Calculations on ZrTiCaBaO₆ [No. 216] (lattice parameters set to SrCaTiZrO₆ values) with r2SCAN yield a mean electron effective mass of 0.62 electron masses.
With SCAN, we obtain for AlGaIn₂O₆ [No. 187] (+1.6% [0001] uniaxial strain, lateral dimensions fixed) a mean electron effective mass of 0.24 electron masses.
With rev-vdW-DF2, we obtain for niobium oxide trichloride [No. 136] (pressure: 1.5 GPa) a mean electron effective mass of 1.05 electron masses.
Calculations on ordered Mg₀.₂Zn₀.₈S [No. 160] (pressure: 8 GPa) with LDA yield a mean electron effective mass of 0.20 electron masses.
With revPBE+D3(BJ), we obtain for Sr₂BN₂Br [No. 166] a mean electron effective mass of 0.39 electron masses.
Calculations on ordered Mg₀.₇₅Zn₀.₂₅O [No. 47] (+2.25% [001]/[100] shear strain) with PBE yield a mean electron effective mass of 0.30 electron masses.
With r2SCAN+rVV10, we obtain for ordered Mg₀.₆Zn₀.₄O [No. 166] (pressure: 2 GPa) a mean electron effective mass of 0.36 electron masses.
Calculations on MoSeTe [No. 160] with LDA (VWN) yield a mean electron effective mass of 0.49 electron masses.
Calculations on ilmenite magnesium titanium trioxide with RPBE (remark: doubtful) yield a mean electron effective mass of 3.65 electron masses.
With LDA, we obtain for SnGe2SiO8 [C2/m] (+1.5% biaxial strain in the (001) plane) a mean electron effective mass of 0.27 electron masses.
With LDA, we obtain for HfCdBr₆ [No. 146] (remark: doubtful) a mean electron effective mass of 0.80 electron masses.
Calculations on AlGa₂InSb₄ [No. 8] with r2SCAN yield a mean electron effective mass of 0.06 electron masses.
Calculations on Nb₂VTaO₁₀ [No. 8] (pressure: 5 GPa) with rSCAN (remark: doubtful: the cells may differ in a second way, such as a distortion that only some of them made, so their differences needn't come from the stated change) yield a mean electron effective mass of 0.98 electron masses.
Calculations on CdMnSe2 [Cm] (+1.5% uniaxial strain along [001]) with r2SCAN yield a mean electron effective mass of 0.18 electron masses.
Calculations on ordered AlP₀.₇₅As₀.₂₅ [No. 25] with LDA yield a mean electron effective mass of 0.30 electron masses.
Calculations on boron antimonide [No. 216] with WC yield a mean electron effective mass of 0.31 electron masses.
Calculations on Ge3SiO8 [Immm] (-3.6% uniaxial strain along [100]) with LDA yield a mean electron effective mass of 0.34 electron masses.
With PBEsol, we obtain for Ti₃SrBa₂O₉ [No. 38] (-0.5% biaxial strain parallel to (001)) a mean electron effective mass of 0.62 electron masses.
Calculations on Sc₂GeSiO₇ [No. 8] with mBJ yield a mean electron effective mass of 3.01 electron masses.
Calculations on Cs4BiTaBr12 [P-3m1] with PBE (remark: doubtful) yield a mean electron effective mass of 2.79 electron masses.
Calculations on orthorhombic strontium zirconium trioxide [No. 62] (-3% [010] uniaxial strain, lateral dimensions fixed) with PBEsol yield a mean electron effective mass of 0.67 electron masses.
With PBEsol, we obtain for AlGa₂InO₆ [No. 146] (ε_[1-100] = +1%, uniaxial) a mean electron effective mass of 0.24 electron masses.
With PBE, we obtain for NbBiPb₂O₆ [No. 25] a mean electron effective mass of 0.58 electron masses.
With LAK, we obtain for LaLuSc2O6 [P-3m1] (+1% biaxial strain in the (0001) plane, other dimensions held) a mean electron effective mass of 0.96 electron masses.
With PBE+D3, we obtain for wurtzite indium monophosphide [No. 186] a mean electron effective mass of 0.06 electron masses. In the lab, InP (P63mc) shows an electron mass of 0.078 m_e (nanostructure, along c, magneto-photoluminescence up to 29 T).
With r2SCAN, we obtain for YLa₃O₆ [No. 6] a mean electron effective mass of 1.29 electron masses.
With PBE, we obtain for Cd₅LiO₃F₅ [No. 160] a mean electron effective mass of 0.26 electron masses.
With GLLB-SC, we obtain for a 2D slab of germanium(II) sulfide (biaxial in-plane strain ε = -1.2%) a mean electron effective mass of 0.39 electron masses.
With PW91, we obtain for Hg2Mg3S4Se [R3m] (+2% biaxial strain in the (0001) plane) a mean electron effective mass of 0.10 electron masses.
With PBE, we obtain for Li₂SbNbO₆ [No. 83] a mean electron effective mass of 0.35 electron masses.
Calculations on HfZrSr₂O₆ [No. 124] with LDA yield a mean electron effective mass of 0.65 electron masses.
With PBE, we obtain for AlIn₂Sc₃N₆ [No. 156] a mean electron effective mass of 0.26 electron masses.